Calculated properties

Co6PdNi (space group Pmm2) was studied in MACE-MPA-0 (machine-learned potential), where its average volume per atom equals 12 Å³/atom.

A15 Cr3Pt (P = 5 GPa) was studied in r²SCAN, where its average volume per atom equals 12 Å³/atom. When Cr3Pt (Pm-3n) at ambient pressure is measured, the volume is 13.03 Å³/atom (diffraction).

MnAu4Mg3 (space group I4/mmm) was studied in BEEF-vdW, where its average volume per atom equals 18 Å³/atom.

ZrRhAgSn (space group F-43m) was studied in BLYP, where its average volume per atom equals 20 Å³/atom.

CaRh3Sn2 (space group P6/mmm) was studied in PET-MAD-S 1.6 (machine-learned potential), where its average volume per atom equals 20 Å³/atom.

CoRuP2 (space group P21/m) (-0.5% uniaxial deformation along [010]) was studied in r²SCAN, where its average volume per atom equals 13 Å³/atom.

Within GGA-PBEsol, monoclinic Cu2SiS3 is found to have an average volume per atom of 17 Å³/atom.

Within HSE, AcInOS2 (space group P4/nmm) is found to have an average volume per atom of 22 Å³/atom.

Within GGA-PBEsol, Ga4AlBN6 (space group P3m1) is found to have an average volume per atom of 10 Å³/atom.

WMoC (space group Pca21) (+1.6% uniaxial deformation along [001]) was studied in r2SCAN+rVV10, where its average volume per atom equals 12 Å³/atom.

Sr4In2C (space group I41/amd) was studied in MACE-MPA-0 (machine-learned potential), where its average volume per atom equals 32 Å³/atom.

Pt4Mg3Al (space group I4/mmm) was studied in SevenNet-0 (machine-learned potential), where its average volume per atom equals 16 Å³/atom.

Within GGA-PBEsol, SrGe2Te3 (space group P-3m1) is found to have an average volume per atom of 29 Å³/atom.

WRuIr2O8 (space group Cmm2) was studied in PET-MAD-S 1.6 (machine-learned potential), where its average volume per atom equals 11 Å³/atom.

Ag12NiIn3 (space group P4/mmm) (+2.4% uniaxial strain along [001]) was studied in GGA-PBEsol, where its average volume per atom equals 17 Å³/atom.

MgCdHg2Te4 (space group I-42m) was studied in PET-MAD-S 1.6+D3(BJ) (machine-learned potential), where its average volume per atom equals 34 Å³/atom.

Within DFT-LDA, silicon monoselenide (space group F-43m) is found to have an average volume per atom of 27 Å³/atom.

Within r2SCAN+rVV10, C4Cl6Ge2O4Ru (space group P21/c) (at 4 GPa) is found to have an average volume per atom of 18 Å³/atom. Experiment gives C4Cl6Ge2O4Ru (P21/c) at ambient pressure a volume of 22.58 Å³/atom (diffraction).

AgBi3S5 (space group C2/m) (+1.5% biaxial strain in the (100) plane) was studied in GGA-PBEsol, where its average volume per atom equals 24 Å³/atom. Experiment gives unstrained AgBi3S5 (C2/m) a volume of 24.56 Å³/atom (293 K, diffraction).

Within GGA-PBEsol, cobalt(III) selenide (space group P21/m) is found to have an average volume per atom of 16 Å³/atom.

ScAsRu2O6 (space group C2/m) was studied in r²SCAN, where its average volume per atom equals 11 Å³/atom.

CoNiSi2 (space group Pmn21) was studied in r²SCAN, where its average volume per atom equals 12 Å³/atom.

Within GGA-PBEsol, Pt6SiSb (space group P4/mmm) is found to have an average volume per atom of 15 Å³/atom.

Within r2SCAN+rVV10, InB3N2Sb2 (space group Pmm2) is found to have an average volume per atom of 17 Å³/atom.

Within GGA-PBEsol, HfInS2 (space group R-3m) is found to have an average volume per atom of 23 Å³/atom.

Within GGA-PBEsol, LaBiIn2O6 (space group Pmn21) is found to have an average volume per atom of 14 Å³/atom.

Within rev-vdW-DF2, Sn2ZrS4Te2 (space group P-3m1) (at 2 GPa) is found to have an average volume per atom of 24 Å³/atom.

Cd4ZnSe3STe (space group C2) (ordered, space group Imm2, 40% unlike pairs) was studied in r²SCAN, where its average volume per atom equals 28 Å³/atom.

Ag2NiCu2Al5 (space group Cm) was studied in MACE-MPA-0 (machine-learned potential), where its average volume per atom equals 15 Å³/atom.

Within BLYP, Ca6Mg2CN (space group P4/mmm) is found to have an average volume per atom of 27 Å³/atom.

Zr3AlN (space group Cmcm) (+0.8% biaxial strain in the (010) plane) was studied in GGA-PBEsol, where its average volume per atom equals 17 Å³/atom.

SnC12Si (space group R3m) was studied in GGA-PBEsol, where its average volume per atom equals 8 Å³/atom.